- Hf2ZrC2N (P3m1), +2.4% biaxial strain in the (0001) plane: PET-OMat-S (machine-learned potential) atomic volume 12.9 A^3/atom
- fcc elemental rhodium: GGA-PBE atomic volume 14.1 A^3/atom [measured: volume = 13.75 Å³/atom (diffraction)]
- Li2RhInO4 (P-3m1): optB86b-vdW atomic volume 12.7 A^3/atom
- ordered Sc0.5Al0.5N (C2/m, No. 12), ε_[001] = -2%, uniaxial: GGA-PBE atomic volume 10.0 A^3/atom
- WMoCo6 (P-6m2), +0.8% biaxial strain in the (11-20) plane: GGA-PBE atomic volume 11.6 A^3/atom
- ordered PbGe0.5Si0.5O4 (Cmm2, No. 35), +1.5% biaxial strain parallel to (010): GGA-PBEsol atomic volume 11.4 A^3/atom
- C3Hf2Zr (P-3m1, No. 164): SevenNet-l3i5 (machine-learned potential) atomic volume 12.8 A^3/atom
- FeMnNi2 (P4/mmm, No. 123): GGA-PBE atomic volume 11.4 A^3/atom
- antiperovskite InNSc3, -4.5% biaxial strain parallel to (001): GGA-PBEsol atomic volume 16.1 A^3/atom [measured: unstrained InNSc3 (Pm-3m): volume = 17.60 Å³/atom (diffraction)]
- Ge2Ni3PdSi2 (Pm, No. 6), +2% biaxial strain parallel to (001): GGA-PBE atomic volume 13.9 A^3/atom
- PtNiGe2 (Pmc21): PET-OMat-S (machine-learned potential) atomic volume 15.2 A^3/atom
- BiO7SbY2 (Imma, No. 74): MACE-MPA-0 (machine-learned potential) atomic volume 14.2 A^3/atom
- MgZnTe2 (Pm): PET-OMat-S (machine-learned potential) atomic volume 32.0 A^3/atom
- ordered Hg0.5Zn0.5Te (R3m, No. 160): Stillinger-Weber (force field) atomic volume 30.9 A^3/atom
- FeNbTe4 (P2/m, No. 10): rev-vdW-DF2 atomic volume 25.5 A^3/atom
- Al2Ga3InSb6 (Cm, No. 8), ε_[010] = -0.8%, uniaxial: PET-MAD-S 1.6 (machine-learned potential) atomic volume 30.0 A^3/atom
- HfSn3O8 (I-42m): PET-MAD-S 1.6 (machine-learned potential) atomic volume 11.4 A^3/atom
- NbO4Sb (P-1, No. 2): MACE-MPA-0 (machine-learned potential) atomic volume 14.6 A^3/atom [measured: NbO4Sb (Pna21): volume = 13.47 Å³/atom (diffraction)]
- PbGeO3 (Cm), -1% uniaxial strain along [100]: PET-OMAD-S (machine-learned potential) atomic volume 15.1 A^3/atom [measured: unstrained PbGeO3 (R-3): volume = 17.08 Å³/atom (293 K, diffraction)]
- Pb2SeTe (P-4m2): GGA-PBEsol atomic volume 42.6 A^3/atom
- HfMoN2 (P-3m1, No. 164): PET-OMat-S (machine-learned potential) atomic volume 11.0 A^3/atom
- ordered Sn0.5Ge0.5Se (Pmn21, No. 31): rVV10 atomic volume 26.9 A^3/atom
- carborundum (R3m, No. 160), under 6 GPa: GGA-PBEsol atomic volume 10.1 A^3/atom [measured: SiC (P3m1) at ambient pressure: volume = 10.33 Å³/atom (diffraction)]
- fluorite-type cobalt disilicide, under 6 GPa: GFN1-xTB (tight binding) atomic volume 13.3 A^3/atom [measured: CoSi2 (Fm-3m) at ambient pressure: volume = 12.87 Å³/atom (diffraction)]